First-principles data

We ran r²SCAN+rVV10 on Ba3Fe3Se7 [P63mc] and found that its volume is 28.8 Å³ per atom. Experimentally, it has a volume of 28.92 Å³/atom (diffraction). We ran r2SCAN meta-GGA on ThAsSe [P4/nmm] and found that its volume is 24.4 Å³ per atom.